Simulation summary

crystal & symmetry & case & measured & functional & remark & result \\
\hline
TiCrCN & R3m & - & - & r2SCAN & not the ground state & calculated band gap 0.00 eV \\
Zn3SSe2 & I-4m2 & - & - & PET-OMat-S (machine-learned potential) & - & volume 22.4 Å³ per atom \\
RuNb2N3 & I4/mmm & - & - & LDA & - & density of states within about 0.2 eV of the Fermi level 0.508 states/eV per atom \\
TaMoC2 & R-3m & (10-10) plane strained biaxially by +1.2% & - & PBEsol & - & density of states at the Fermi level 0.438 states/eV per atom; mean Fermi velocity 6.159 10⁵ m/s; energy relative to the unstrained cell 6.224 meV/atom; mean in-plane stress, positive in tension 7.739 GPa \\
KInBr2 & P-3m1 & - & - & HSE06@PBE & - & calculated smallest direct gap 3.476 eV \\
palladium silicide & Pnnm & under 15 GPa pressure & Pd2Si (P-62m) at ambient pressure: volume = 13.94 Å³/atom (diffraction) & PET-MAD-S 1.6 (machine-learned potential) & - & volume 12.9 Å³ per atom \\
BiFeO3 & R3m & - & BiFeO3 (R3c): volume = 12.46 Å³/atom (298 K, diffraction) & PBE & - & volume 13.3 Å³ per atom \\
MoVS4 & - & sheet, uniaxial strain ε_yy = +2%, y in-plane and ⊥ shortest lattice vector & - & optB86b-vdW & - & density of states within about 0.2 eV of the Fermi level 0.531 states/eV per atom; energy relative to the unstrained cell 3.778 meV/atom; uniaxial stress, positive in tension 2.133 N/m \\
In3GaP4 & P-43m & under uniaxial strain of -3% in the [111] direction & In0.75Ga0.25P (P63mc): band gap = 1.6 eV (nanostructure, 10 K, photoluminescence assigned to band-to-band emission) & PBEsol & - & calculated band gap 0.68 eV \\
ScSbSe2Te & P2/m & - & - & PBE+D3(BJ) & doubtful: the gap is so narrow that the bands may be inverted & electron effective mass 0.38 electron masses \\
Zn2SSe & P3m1 & - & - & PBEsol & - & lowest optical phonon at the zone centre (negative if imaginary) 61.05 cm⁻¹; mean electronic relative permittivity 6.608 \\
CsLuSeTe & Pmm2 & - & - & PBE & - & formation energy -1.26 eV per atom \\
Al5P2As3 & R3m & - & - & SevenNet-l3i5 (machine-learned potential) & - & shear modulus (Hill average) 34.79 GPa; Young's modulus (Hill average) 90.40 GPa; elastic constant C11 131.7 GPa; elastic constant C12 54.05 GPa; elastic constant C13 42.31 GPa; elastic constant C33 134.5 GPa \\
RuPdSi2 & Pmn21 & - & - & PET-OMat-S (machine-learned potential) & - & lowest optical phonon at the zone centre (negative if imaginary) 107.8 cm⁻¹ \\
Pb3Ti2SnO9 & P4mm & - & - & PBE & - & calculated band gap 1.66 eV \\
CsLiCdF4 & P4/mmm & - & - & r2SCAN & - & calculated smallest direct gap 4.543 eV \\